DFT results

Hg3Te2Br2 [I213]
functional: HSE06
computed band gap: 2.55 eV
observed: band gap 2.5 eV

HfMoB4 [Immm]
functional: r2SCAN
density: 9.48 g/cm³
energy above competing phases: 72 meV/atom
cohesive energy: 6.81 eV/atom
states at Fermi level: 0.24 per eV per atom

calcite-type ScBO3 [R-3c]
functional: evGW0 from r2SCAN
least direct gap by evGW0: 8.18 eV

MnNi2NaO6 [C2]
functional: r2SCAN
volume: 11.6 Å³/atom

CaBaO2 [Pnma]
functional: r2SCAN
computed least direct gap: 3.30 eV

CuHfSiAs [P4/nmm]
functional: r2SCAN
formation energy: -0.59 eV/atom

PbCuSc [P63mc]
functional: r2SCAN
volume: 20.0 Å³/atom

ZnSe, doped with 10^15.9 cm⁻³ Li, grown at 500 °C with anion share 1
functional: r2SCAN
log10 of the holes per cm³: 16.10
acceptor level: 0.0820 eV
supersaturation: -0.955 eV

LaCaS2F [P4/nmm]
functional: r2SCAN
formation energy: -3.02 eV/atom

CeOSe [P4/nmm]
functional: the free ion's multiplets
free f ion's effective moment at 300 K: 2.6 μB

Ge8H [R-3m], no spin
functional: r2SCAN
volume: 22.0 Å³/atom

NaMgCl3 [R-3]
functional: r2SCAN+rVV10
net magnetic moment: 0.00 μB/atom

Au2Zr5O [I4/mmm]
functional: r2SCAN
volume: 18.7 Å³/atom

Au3Pd2Sm [Imm2]
functional: LDA
density: 14.95 g/cm³
states at Fermi level: 0.22 per eV per atom

Na4SiO4 [I41/a]
functional: r2SCAN
net magnetic moment: 0.00 μB/atom

La2RhCuPb [Pmc21]
functional: r2SCAN
density: 8.85 g/cm³
energy above competing phases: 47 meV/atom
cohesive energy: 4.62 eV/atom
states at Fermi level: 0.60 per eV per atom